Calculated properties

Compound; Symmetry; System; experimental value; Functional; Remark; Magnetic moment per atom [μB/atom]
PdPtNi2; Cmmm; -; -; revPBE; -; 0.53
RuCoNi2; F-43m; -; -; r²SCAN; -; 1.26
Co1 Hf2 Ni3 Si4; C222; (001) in-plane biaxial strain of +1.5%; -; GGA-PBE; -; 0.09
B1 Ca1 Mn1 O4; Ccc2; -; -; r²SCAN; -; 0.57
Fe1 Pt1; Pm-3m; -; Fe1 Pt1 (L1_0, P4/mmm): saturation moment per atom = 1.7 μB (approximate value, magnetometry); DFT-LDA; not the ground state; 1.66
Ag1 Cu2 Ni1; P-3m1; -; -; SCAN; doubtful; 0.09
Cr1 Sb2; Pnnm; -; Cr1 Sb2 (I4/mcm): saturation moment per atom = 0.4 μB (saturation moment); GGA-PBEsol; -; 0.67
Co1 Fe2 Pt1; Cmcm; -; -; GGA-PBEsol; -; 1.84
Nb2 S8 Ta1 V1; -; 2D sheet; -; WC; -; 0.11
Co8 Ta3 Ti1; P-4m2; -; -; GGA-PBE; doubtful: the run may have ended in a false, metastable or unconverged electronic or spin state; 0.00
Co1 Fe1 Mn1 Ni1; P4mm; at the lattice parameters of MnFePdNi; unstrained Co1 Fe1 Mn1 Ni1 (fcc, Fm-3m): saturation moment per atom = 0.19 μB (as-cast, not at 0 K); GGA-PBEsol; -; 2.10
F7 Ni1 Rb1 Zr1; Cmcm; -; -; r²SCAN; -; 0.20
Co1 F4 In2; I4/mmm; -; -; HSE; -; 0.43
O4 V1 W1; Immm; -; -; LDA+U; -; 0.00
As2 Cr1 Mg2 O9; Iba2; -; -; r²SCAN; -; 0.14
P1 S3 Ti1; R-3; (0001) in-plane biaxial strain of +2%; -; r2SCAN+rVV10; -; 0.20
Al5 Co1 W2; P4/mmm; uniaxially strained by +1.5% along [100]; -; PW91; -; 0.20
cubic CaRuO3; -; -; -; PBE+rVV10L; -; 0.39
Co1 Fe1 O2; P2/m; (100) in-plane biaxial strain of -2.25%; -; GGA-PBEsol; -; 0.00
Mn2Fe2Co10NiPd; I4/mmm; +2% biaxial strain in the (001) plane; -; GGA-PBEsol; -; 1.36
S4 V1 W1; R3m; -; -; PBE+D3(BJ); -; 0.11
Mn2SiWO7; Cm; -; -; SCAN; -; 0.91
β-Mn2V2O7; -; -; -; GGA-PBEsol; -; 0.91
Co5 Cu3; P-6m2; at the lattice parameters of Co5Pd3; -; GGA-PBE; -; 1.07
B2 Co1 Fe1; I-4m2; -; -; WC; -; 0.40
Mn2AlB2 MAB phase; -; -; -; r2SCAN+rVV10; -; 0.18
Ca1 O6 Ru2 Zr1; R32; -; -; GGA-PBE; -; 0.16
Eu2 Pt2 Sn1; P4/mbm; -; -; PBE+U; -; 2.83
Cr3S4; -; sheet; -; RPBE; -; 1.35
C1 Mn2 O1; P-6m2; -; -; WC; -; 1.51
Ag1 Cs2 F6 Ti1; Fm-3m; at the lattice parameters of Rb2AgTiF6; -; GGA-PBEsol; -; 0.10
L12 Fe3Pt; Pm-3m; uniaxially strained by +1% along [001]; unstrained Fe0.75Pt0.25 (alloy, Fm-3m): saturation moment per atom = 2.27 μB (experiment); TPSS; -; 2.08